First-principles data

cerussite (PbCO3) (Pnma) | optB86b-vdW | volume 13.5 Å³/atom [observed: volume = 13.50 Å³/atom (diffraction)]
tetragonal EuIr2Si2 (I4/mmm) | LAK | volume 17.3 Å³/atom [observed: volume = 16.78 Å³/atom (diffraction)]
orthorhombic SiS2 (Ibam) | r²SCAN | lattice constant a 5.783 Å | lattice constant b 9.926 Å | lattice constant c 5.550 Å [observed: a = 5.564 Å (structure determination, on the paper's own axes)]
hexagonal Ti2AlN (P63/mmc) | HSEsol | isotropic shear modulus 141 GPa | isotropic Young's modulus 337 GPa | isotropic Poisson's ratio 0.194 | elastic constant C11 376 GPa | elastic constant C12 79.8 GPa | elastic constant C13 102 GPa [observed: shear modulus = 120 GPa (speed of sound), Young's modulus = 286 GPa (MAX phase, hexagonal), Poisson's ratio = 0.18 (MAX phase, hexagonal)]
cubic MnGa4 (Im-3m) | vdW-DF3-opt2 (remark: in its own antiferromagnetic order) | magnetic moment 0.00 μB/atom
C15 YAl2 | BEEF-vdW | formation energy -0.55 eV/atom [observed: formation enthalpy = -151 kJ/mol (298 K)]
B4 ZnO | vdW-DF2 | formation energy -1.66 eV/atom [observed: formation enthalpy = -350.46 kJ/mol, or -1.8161 eV/atom (zincite, 298 K)]
orthorhombic In4Se3 (Pnnm) | PBE0 | calculated band gap 1.42 eV [observed: band gap = 0.62 eV (optical measurement)]
CaC2-type LuC2 | r2SCAN+rVV10 | lattice constant a 3.541 Å | lattice constant c 6.011 Å [observed: a = 3.563, c = 5.964 Å (diffraction)]
gray As (R-3m) | optB88-vdW | lattice constant a 3.806 Å | lattice constant c 11.002 Å [observed: a = 3.77, c = 10.57 Å (A7, 298 K)]
α-P4S3 (Pnma) | PBE | volume 34.5 Å³/atom [observed: volume = 24.29 Å³/atom (diffraction)]
monoclinic H3PO4 (P21/c) | PBEsol | lattice constant a 5.931 Å | lattice constant b 4.719 Å | lattice constant c 12.097 Å | cell angle β 97.67 degrees